First-principles data

PBE+D3(BJ) gives Pb9TiO11 [No. 75] ((001) plane strained biaxially by -0.75%) a directionally averaged hole effective mass (harmonic mean) of 1.627 m0, a strain energy of 0.468 meV atom⁻¹ and an average in-plane stress (tensile positive) of -0.684 GPa.
In the lab, InS (Pnnm) shows a highest zone-centre phonon of 317.6 cm⁻¹ (single crystal, 300 K, Raman scattering). DFT (PBEsol) predicts that orthorhombic InS [No. 58] (remark: without LO-TO splitting) has an ω_max(Γ) of 320 cm-1.
Measurements on unstrained MoTe2 (2H, P63/mmc) find a = 3.519, c = 13.964 Å (slightly Te-deficient, MoTe2-x with x 0.01 to 0.1). Measurements on unstrained MoTe2 (P63/mmc) find a density of 7.7 g/cm³. rVV10 gives 2H-MoTe2 [No. 194] (+1.2% [1-100] uniaxial strain) an a of 3.628 Å, a unit cell dimension c of 14.19 Å, a ρ_calc of 7.264 g cm⁻³, a mean distance to the closest neighbouring atom of 2.765 Å, a d_min(Mo–first shell) of 2.765 Å and a distance from Mo to its farthest first-shell neighbor of 2.775 Å.
Experiment gives unstrained AgF (Fm-3m) a zone-centre TO phonon of 176 cm⁻¹ (low temperature). PET-MAD-S 1.6 (machine-learned potential) gives rock-salt AgF (+2.4% [001] uniaxial strain) (remark: without LO-TO splitting) an ω_max(Γ) of 215 cm-1.
r2SCAN meta-GGA predicts that Hf3SiSe8 [No. 12] (remark: doubtful: it includes the strain energy of another functional's geometry) has an enthalpy of formation of -1.1 eV per atom.
r2SCAN meta-GGA gives ordered GaP0.5Sb0.5 [No. 160] an electronic density of states near the Fermi level (within about 0.2 eV) of 0.026 states/eV per atom.
DFT-LDA gives Fe3RuPtNi [No. 156] (remark: not the ground state) an electronic density of states near the Fermi level (within about 0.2 eV) of 1.261 states/eV per atom and a highest spin moment of any atom of 2.360 μ_B.
DFT-LDA gives Ni2GaBi [No. 26] (+2.4% [001] uniaxial strain, lateral dimensions fixed) an electronic density of states near the Fermi level (within about 0.2 eV) of 0.372 states/eV per atom, a strain energy of 3.870 meV atom⁻¹ and a uniaxial tensile stress (negative in compression) of 3.168 GPa.
r2SCAN meta-GGA gives NiTi2As2O10 [No. 14] a total magnetic moment per atom of 0.1 μB per atom.
Measurements on MnTe (NiAs type, P63/mmc) find an ordered moment of 5 μB (for Mn). Measurements on MnTe (hexagonal, P63/mmc) find a hole mass of 0.47 m_e (5e+19 carriers per cm³, 77 to 240 K, p-type, from thermopower). r2SCAN meta-GGA predicts that MnTe [No. 36] has a directionally averaged hole effective mass (harmonic mean) of 0.972 m0 and a highest spin moment of any atom of 4.269 μ_B.
DFT (PBEsol) predicts that Pb2YNbO6 [No. 225] has a calculated electronic band gap of 2.2 eV.
rSCAN gives Ni6GaSi2 [No. 189] an electronic density of states near the Fermi level (within about 0.2 eV) of 0.530 states/eV per atom.
r2SCAN meta-GGA gives TaNbO5 [No. 10] an average volume per atom of 17 Å3/atom.
PET-OMat-S (machine-learned potential) gives HfTi2VO8 [No. 65] ((010) plane strained biaxially by -1.6%) an average volume per atom of 11 Å3/atom.
DFT (PBEsol) predicts that a sheet of ordered Mg0.5Cd0.5Cl2 has a calculated electronic band gap of 4.2 eV.
In experiments on CsPbCl3 (Pm-3m), the bulk modulus is 20.5 GPa (cubic perovskite, 323 K, adiabatic, from single-crystal constants, pulse ultrasonic elastic constants). DFT-LDA predicts that α-CsPbCl3 has a bulk elastic modulus of 30 GPa.